Simulation summary

YMnSi (P4/nmm) was studied in DFT-PBEsol, where its ΔEf equals -0.62 eV per atom.
Within MACE-MPA-0 (machine-learned potential), a 2D form of silver indium iodide (AgInI2) (uniaxial Δa/a0 = +0.8%, with a the shortest lattice vector) is found to have a strain energy of 0.118 meV per atom and a σ2D (uniaxial, tensile positive) of 0.088 N/m.
Measurements on Tl3AsSe3 (R3m) find a volume of 28.50 Å³/atom (diffraction). Within DFT-PBEsol, rhombohedral Tl3AsSe3 (thallium arsenic selenide) (R3m, no. 160) is found to have an average volume per atom of 27.8 Å^3/atom.
When unstrained SiC (4H, P63mc) is measured, the band gap is 3.26 eV (below 5 K). Within DFT-PBE, 19H-silicon carbide (-1.2% (0001) biaxial strain) is found to have a theoretical band gap Eg of 1.91 eV.
Experiment gives PbZrO3 (Pbam) a volume of 14.27 Å³/atom (100 K, diffraction). Within DFT (r2SCAN), cubic lead zirconate (Pm-3m, no. 221) is found to have an average volume per atom of 14.4 Å^3/atom.
Hf2V2Si3Ge (Pm) (+2.4% biaxial strain in the (001) plane, other dimensions held) was studied in SevenNet-0 (machine-learned potential), where its strain energy equals 16.16 meV per atom and its average in-plane normal stress (+ tensile, − compressive) equals 6.383 GPa.
Within DFT (r2SCAN), tetragonal sodium vanadium nitride (Na3V6N11) (P4bm, no. 100) (+3.6% (100) biaxial strain) is found to have an average volume per atom of 14.5 Å^3/atom.
Within WC, B2 cobalt aluminide (remark: without LO-TO splitting) is found to have an ω_max(Γ) of 339 cm⁻¹.